monoclinic Mn2Cd2SeTe3 in Cm, no. 8, +3% biaxial strain in the (001) plane by PBEsol => lattice constant a 14.99 Å, lattice constant b 4.574 Å, lattice constant c 7.436 Å, density 5.318 g/cm³, mean distance to the nearest neighbour 2.648 Å, shortest distance from Cd to its first shell of neighbours 2.661 Å
monoclinic GaIn3P4 in Pm, no. 6 by PBE => lattice constant a 6.776 Å, lattice constant b 4.122 Å, lattice constant c 7.151 Å, density 4.473 g/cm³, mean distance to the nearest neighbour 2.485 Å, β of the conventional cell 90.00 °
orthorhombic Sn2NF4Cl in Pmmm, no. 47 by PBEsol => lattice constant a 4.011 Å, lattice constant b 4.754 Å, lattice constant c 8.470 Å, density 3.731 g/cm³, mean distance to the nearest neighbour 2.112 Å
orthorhombic Zn6B2C3O3 in Pmm2, no. 25 by PBE => lattice constant a 3.049 Å, lattice constant b 6.515 Å, lattice constant c 8.348 Å, density 4.986 g/cm³, mean distance to the nearest neighbour 1.759 Å, shortest distance from C to its first shell of neighbours 1.424 Å
cubic TiSrO3 in Pm-3m, no. 221, at 16 GPa by PBE => lattice constant a 3.838 Å, density 5.388 g/cm³, mean distance to the nearest neighbour 2.078 Å, shortest distance from O to its first shell of neighbours 1.919 Å, longest distance from O to its first shell of neighbours 1.919 Å, change in volume -7.634 % [lab value: TiSrO3 (Pm-3m) at ambient pressure: density 5.13 g/cm³ (synthetic); TiSrO3 (perovskite, Pm-3m) at ambient pressure: a = 3.905 Å (298 K, cubic or pseudocubic cell)]
monoclinic SnBi2MgO6 in Cm, no. 8, at 2.5 GPa by PBE => lattice constant a 5.945 Å, lattice constant b 5.768 Å, lattice constant c 8.169 Å, density 7.793 g/cm³, mean distance to the nearest neighbour 2.039 Å, shortest distance from Bi to its first shell of neighbours 2.148 Å
monoclinic FeLiP2O7 in P21, no. 4, +1.5% biaxial strain in the (001) plane by PBEsol => lattice constant a 4.933 Å, lattice constant b 8.235 Å, lattice constant c 6.921 Å, density 2.955 g/cm³, mean distance to the nearest neighbour 1.609 Å, shortest distance from O to its first shell of neighbours 1.518 Å [lab value: FeLiP2O7 (P21): a = 4.809, b = 8.057, c = 6.928 Å (neutron powder diffraction, on the paper's own axes)]
hexagonal CrLaGe3 in P63/mmc, no. 194, -1.5% uniaxial strain along [11-20] by PBE => lattice constant a 6.206 Å, lattice constant c 5.774 Å, density 7.118 g/cm³, mean distance to the nearest neighbour 2.619 Å, shortest distance from Cr to its first shell of neighbours 2.502 Å, longest distance from Cr to its first shell of neighbours 2.518 Å [lab value: unstrained CrLaGe3 (hexagonal perovskite, P63/mmc): a = 6.169, c = 5.752 Å (5 K, neutron powder diffraction)]
tetragonal BiSrBa in I4/mmm, no. 139, -2% biaxial strain in the (001) plane by PBEsol => lattice constant a 4.964 Å, lattice constant c 18.73 Å, density 6.246 g/cm³, mean distance to the nearest neighbour 3.416 Å, shortest distance from Bi to its first shell of neighbours 3.369 Å, longest distance from Bi to its first shell of neighbours 3.597 Å
orthorhombic Ni7Nd2P4 in Pmn21, no. 31 by PBE => lattice constant a 3.756 Å, lattice constant b 9.233 Å, lattice constant c 10.43 Å [lab value: a = 3.759, b = 9.238, c = 10.413 Å (diffraction, on the paper's own axes)]
Sr2ZrTiO6 in I4/m by PBEsol => lattice constant a 5.618 Å, lattice constant c 8.085 Å, density 5.340 g/cm³, mean distance to the nearest neighbour 2.099 Å, shortest distance from O to its first shell of neighbours 1.960 Å, longest distance from O to its first shell of neighbours 2.078 Å
MnO2 in Pnnm, +3% uniaxial strain along [001] by PBEsol => lattice constant a 4.272 Å, lattice constant b 4.397 Å, lattice constant c 2.917 Å, density 5.269 g/cm³, mean distance to the nearest neighbour 1.873 Å, shortest distance from O to its first shell of neighbours 1.873 Å [lab value: unstrained MnO2 (pyrolusite, P42/mnm): density 5.234 g/cm³ (X-ray)]
trigonal WNbS3Te in P3m1, no. 156, +1.5% biaxial strain in the (0001) plane by PBE+D3(BJ) => lattice constant a 3.276 Å, lattice constant c 12.60 Å, density 7.096 g/cm³, mean distance to the nearest neighbour 2.494 Å, shortest distance from Te to its first shell of neighbours 2.813 Å, longest distance from Te to its first shell of neighbours 2.813 Å
hexagonal ReNbS4 in P-6m2, no. 187, at 2 GPa by rev-vdW-DF2 => lattice constant a 3.253 Å, lattice constant c 11.56 Å, density 6.386 g/cm³, mean distance to the nearest neighbour 2.429 Å, mean distance from the Nb site to its 6 nearest neighbours 2.458 Å
monoclinic NiCoSi4 in C2/m, no. 12 by PBE => lattice constant a 12.64 Å, lattice constant b 3.811 Å, lattice constant c 6.609 Å, density 4.872 g/cm³, mean distance to the nearest neighbour 2.318 Å, β of the conventional cell 100.1 °
trigonal Sn4Si4C5Ge3 in P3m1, no. 156, +2.4% biaxial strain in the (0001) plane by rev-vdW-DF2 => lattice constant a 3.530 Å, lattice constant c 26.80 Å, density 4.969 g/cm³, mean distance to the nearest neighbour 2.119 Å, shortest distance from Sn to its first shell of neighbours 2.157 Å, longest distance from Sn to its first shell of neighbours 2.383 Å